compound, symmetry, system, experiment, theory, remark, result
NaCl-type SeZr, -, -, -, DFT (r2SCAN), -, width of the clear window above the lowest plasmon 0.00 eV; width of the hyperbolic range of photon energy 0.00 eV; chroma C* 5; lightness L* 91.4; redness a* 0.00; yellowness b* 5
BaMg2S3, Immm, -, -, DFT (r2SCAN), -, lattice thermal conductivity in its best direction at 300 K by the Boltzmann equation in r2SCAN 4.27 W/(m K)
ordered Mg₀.₅Zn₀.₅S, Pna2₁, "temperature: 300, grain: 20", -, hybrid DFT (HSE06), -, lattice thermal conductivity along c at 300 K by the Boltzmann equation in HSE06 13.25 W/(m K)
CaTi2O4-type Fe₃O₄, -, -, -, r²SCAN+U, -, lowest optical vibration at Γ 46 cm⁻¹
Si₂Te, P2/c, -, -, HSE06+D3, -, formation energy 0.0 eV/atom
BiCs₅O, Immm, -, -, HSE06+D3, -, theoretical band gap 0.8 eV
C₂GaNb₃, P6₃/mmc, -, -, DFT (r2SCAN), -, shear modulus 140 GPa; Young's modulus 346 GPa
Cd₂O₄Ti, P4₃22, -, -, hybrid DFT (HSE06), -, formation energy -2.0 eV/atom
Zn4Se3S, P-43m, -, -, hybrid DFT (HSE06), -, formation energy -0.9 eV/atom
O₈TiV₃, P1, -, -, r²SCAN+U, -, volume 12 Å³/atom
BSiY, P-6m2, -, -, DFT (r2SCAN), -, density 4.69 g/cm³; energy above competing phases 27 meV/atom; cohesive energy 5.71 eV/atom; states at Fermi level 0.16 per eV per atom
GeMg₂O₄, Imma, -, "GeMg2O4 (spinel, Fd-3m): shear modulus 110 GPa (single crystal, 298 K)", DFT (r2SCAN), -, shear modulus 100 GPa; Young's modulus 248 GPa
ordered CuIn₀.₅Al₀.₅O₂, P-3m1, -, -, hybrid DFT (HSE06), -, theoretical least direct gap 3.37 eV
SiTeY₂, I4₁/amd, "temperature: 300, grain: 50", -, Boltzmann equation in r²SCAN, -, "mean width of the phonons, as a share of their frequency, at 300 K by the Boltzmann equation in r2SCAN 0.85 %; share of the lattice thermal conductivity that is tunnelling between modes at 300 K by the Boltzmann equation in r2SCAN 1.30 %"
C₃Nb₄, C2/m, spin-orbit: if heavy, "NbC0.75 (alloy, NaCl type, Fm-3m): superconducting temperature 1 K", isotropic Eliashberg theory in r²SCAN, -, superconducting temperature by isotropic Eliashberg theory 1.1 K
La2Sn2O7, Fd-3m, temperature: 300, -, Boltzmann equation in the hybrid HSE06, -, "mean lattice thermal conductivity at 300 K by the Boltzmann equation in HSE06 6.45 W/(m K); lattice thermal conductivity in its worst direction at 300 K by the Boltzmann equation in HSE06 6.45 W/(m K); ratio of the best direction's lattice thermal conductivity to the worst's at 300 K by the Boltzmann equation in HSE06 1.00; mean width of the phonons, as a share of their frequency, at 300 K by the Boltzmann equation in HSE06 2.33 %; share of the lattice thermal conductivity that is tunnelling between modes at 300 K by the Boltzmann equation in HSE06 6.99 %"
Ca₂Ge₂Sn(201) surface, P4/mbm, -, -, DFT (r2SCAN), -, surface energy 0.7 J/m2
N₅Th₆(10-1) surface, C2/m, -, -, DFT (r2SCAN), -, work function 2.2 eV
Bi₃ScSe₆, P2₁/m, -, -, phonons at Γ and the response to a field (r²SCAN+rVV10), -, "static permittivity, as AMSET was given it 45.0; polar phonon's effective energy 18 meV"
Na2Bi4O7, P-1, -, -, r²SCAN+rVV10, -, formation energy -1.3 eV/atom
hexagonal Laves phase Cr₂Ta(20-23) surface, -, spin polarisation off, -, DFT (r2SCAN), -, surface energy 3.6 J/m2
BiGa₂Sc₅, I4/mcm, -, -, "r²SCAN, for the best-conducting or the mean polarisation", above a zero of ε1 at 0.65 eV that is too damped to count, energy of the lowest plasmon for the best-conducting or the mean polarisation 14.32 eV
Gd₂O₇Ti₂ pyrochlore, -, -, formation enthalpy -3823 kJ/mol (high-temperature oxide melt solution calorimetry), DFT (r2SCAN), -, formation energy -3.6 eV/atom
MgScO(BO3), Pnma, (210) surface, -, DFT (r2SCAN), -, ionization energy 6.5 eV
HfMgO₃, R3c, -, -, DFT (r2SCAN), -, bulk modulus 172 GPa
AgCuHgSnTe₄(101) surface, I-4, -, -, DFT (r2SCAN), -, surface energy 0.3 J/m2
RuTi₅(010) surface, C2/m, -, -, DFT (r2SCAN), -, work function 4.4 eV
OSc₃Zr, P4/mmm, -, -, DFT (r2SCAN), -, bulk modulus 85 GPa
AuI₂, C2/m, -, -, "the bands' velocities (r²SCAN, with PBEsol's spin-orbit correction)", -, plasma energy in r2SCAN 3.19 eV
Rb2CuTaTe4, Fddd, -, -, r²SCAN+rVV10, -, shear modulus 6 GPa; Young's modulus 16 GPa
SmPtSi, I41md, (103) surface, -, DFT (r2SCAN), -, surface energy 1.5 J/m2
Na₂NiO₂, Cmc2₁, -, -, r²SCAN+U+rVV10, -, net magnetic moment 0.0 μB/atom